DFT results

Ba4As2HBr (R-3m), biaxially strained by +1.5% in the (0001) plane
functional: HSE06 hybrid DFT
mean atomic volume: 36.1 Å³ per atom

10H-ZnS, biaxially strained by -0.8% in the (0001) plane
functional: DFT-LDA
mean atomic volume: 18.5 Å³ per atom
measured: unstrained ZnS (10-layer polytype, P63mc): volume = 19.76 Å³/atom (diffraction)

BaAgO2 (Cmcm)
functional: r2SCAN+D3(BJ)
mean atomic volume: 17.7 Å³ per atom

CrRu2Zn (Fm-3m), 10 GPa
functional: HSE06 hybrid DFT
mean atomic volume: 12.4 Å³ per atom